Simulation summary

[DFT (r2SCAN)] rhombohedral Nb2Zn17 intermetallic (space group R-3m): ρ = 7.95 g/cm3, E_coh per atom = 2.00 eV per atom, density of states at the Fermi level = 0.239 per eV per atom
[scattering in proportion to the density of states in r2SCAN with spin-orbit coupling] rhombohedral In4SnS8 (indium tin sulfide) (space group R3m), temperature: 300, doping: 20: thermoelectric power for 10²⁰ electrons/cm³ at room temperature assuming a relaxation time inversely proportional to the density of states = -7 uV/K, Seebeck coefficient at room temperature and a hole concentration of 10²⁰ cm⁻³ (scattering rate proportional to the DOS) = 334 uV/K
[DFT (r2SCAN)] monoclinic O5SeZn2 (space group C2/c): formation energy = -1.07 eV per atom
[DFT (r2SCAN)] tetragonal MgBeTe2 (magnesium beryllium telluride) (space group I-42d): magnetization M = 0.00 μB/atom
[HSE06 with spin-orbit coupling where it matters, at 300 K] CuHg2InS4 (space group Pmn21): hole density-of-states effective mass (HSE06) = 1.29 mₑ
[DFT (r2SCAN)] TmNiSi2 (space group Cmcm), neutral Ni vacancy (remark: 4f moments left out): total magnetic moment change ΔM upon vacancy formation = 0.00 μB
[DFT (r2SCAN)] monoclinic Cd24Zn7WO32 (cadmium zinc tungsten oxide) (space group Cm): calculated band-gap energy = 0.00 eV
[DFT (r2SCAN)] trigonal NNaS2Y2 (space group P-3m1): K0 = 74 GPa
[RPBE] Co6Si2B (space group P-62m), (11-21) surface: DFT-RPBE adsorption energy E_ads of O = -0.663 eV
[r2SCAN, harmonic] hexagonal ZnTi4N3 (zinc titanium nitride) (space group P63/mmc): r2SCAN-calculated lowest optical vibrational frequency at Γ (minus sign for imaginary modes) = 54 cm-1, frequency of the top phonon branch at Γ at the r2SCAN level, ignoring LO-TO splitting = 594 cm-1, lowest phonon frequency at cell-doubling wave vectors from r2SCAN (negative values denote imaginary modes) = 32 cm-1, largest-magnitude imaginary frequency in the r2SCAN phonon spectrum (shown as negative, 0 if none) = 0 cm-1, highest phonon frequency calculated with r2SCAN = 616 cm-1, mean vibrational frequency from the r²SCAN functional = 356 cm-1
[DFT (r2SCAN)] LaAgAl2 (space group Cmcm): K0 = 73 GPa
[DFT (r2SCAN)] monoclinic HgCd5O6 (mercury cadmium oxide) (space group C2/m), Al_{i} center: insertion voltage for a single Al atom = 0.67 V, partial atomic volume of a single added Al atom = 45.2 Å^3, change in the cell's net magnetic moment due to a single aluminum interstitial = 0.00 μB
[r2SCAN+rVV10, against HSE06's band edges] rhombohedral PbSnTe2 (lead tin telluride) (space group R-3m), Co_{i} center: donor transition level below the conduction band minimum = 0.12 eV, acceptor ionization energy = 0.62 eV, trap depth of the deepest defect level, relative to the nearest band edge = 0.12 eV
[DFT (r2SCAN)] orthorhombic Rb2FeO4 (rubidium iron oxide) (space group Pnma), (210) surface: surface energy γ = 0.30 J m-2
[hybrid DFT (HSE06)] trigonal LiCaGaF6 (lithium calcium gallium fluoride) (space group P-31c): calculated minimum direct band gap = 9.13 eV, ρ = 3.47 g/cm3, E_hull (compound itself excluded from the hull) = -18 meV atom⁻¹
[RPA on RPBE's orbitals, for r2SCAN's lowest face] tetragonal TiZn2Al intermetallic (space group P4/mmm): surface energy γ (RPA) = 1.89 J m-2
[r2SCAN+rVV10] arsenopyrite AsFeS, elements: metals: minimum anti-site pair energy = 4.18 eV
[a search for surface states (r2SCAN)] alpha-AlAsO4, face: (0 1 2), atoms: as cut: calculated energy gap at the crystal face = 0.65 eV
[DFT (r2SCAN)] hexagonal WRu3 intermetallic (space group P63/mmc), (10-13) surface: surface energy γ = 2.93 J m-2
[r2SCAN+rVV10] Pb2BrClF2 (space group P4mm): rigidity modulus = 21 GPa, modulus of elasticity in tension = 55 GPa
[r2SCAN+rVV10] triclinic Na15Ba12WAs16 (sodium barium tungsten arsenide) (space group P1): magnetization M = 0.00 μB/atom
[DFT (r2SCAN)] L12 Mn3Ge (space group Pm-3m): largest site-resolved magnetic moment = 3.51 μB, Js = 0.00 T, modulus of the electron spin polarization P(EF) = 0.00 %, energy gain of the FM state over the most stable alternative spin configuration = -115 meV per magnetic atom [expt.: ordered moment 0.87 μB (powder, for Mn, saturation magnetisation per Mn); Mn3Ge (D0_22, I4/mmm): saturation magnetisation 0.09 T (298 K)]
[r2SCAN+rVV10] orthorhombic CuInSnS4 (copper indium tin sulfide) (space group Imma): ρ = 4.91 g/cm3, E_hull (compound itself excluded from the hull) = -27 meV atom⁻¹, E_coh per atom = 3.84 eV per atom [expt.: CuInSnS4 (cubic, Fd-3m): density 4.86 g/cm³ (direct density measurement)]
[DFT (r2SCAN)] cubic ScPt2Sn intermetallic (space group Fm-3m), (110) surface: work function φ = 4.15 eV
[RPBE] tetragonal Tb4Bi3Te (terbium bismuth telluride) (space group I4/mmm), (001) surface (remark: on the TbBi side of (001), next to Tb): dissociative chemisorption energy of H2O with fragments on neighbouring sites at the RPBE level = -0.20 eV
[r2SCAN+rVV10] MgHgTeSe (space group R3m): formation energy = -0.72 eV per atom
[r2SCAN+rVV10] orthorhombic La2ZrSe5 (lanthanum zirconium selenide) (space group Pnma): K0 = 71 GPa
[hybrid DFT (HSE06)] monoclinic CaZrV2O8 (calcium zirconium vanadium oxide) (space group C2/c): calculated band-gap energy = 4.24 eV
[DFT (r2SCAN)] hexagonal Mg2IrSi (magnesium iridium silicide) (space group P63/mmc): ρ = 6.72 g/cm3, E_hull (compound itself excluded from the hull) = -71 meV atom⁻¹, E_coh per atom = 4.45 eV per atom, density of states at the Fermi level = 0.18 per eV per atom
[r2SCAN+U] orthorhombic Cu2CoO3 (copper cobalt oxide) (space group Pmmn): K0 = 114 GPa
[hybrid DFT (HSE06)] rhombohedral GeO3Sn (space group R-3): calculated minimum direct band gap = 3.94 eV, calculated energy gap including spin-orbit interaction = 2.80 eV
[r2SCAN+rVV10] rhombohedral K4MgBr6 (potassium magnesium bromide) (space group R-3c), (05-54) surface: surface energy γ = 0.30 J m-2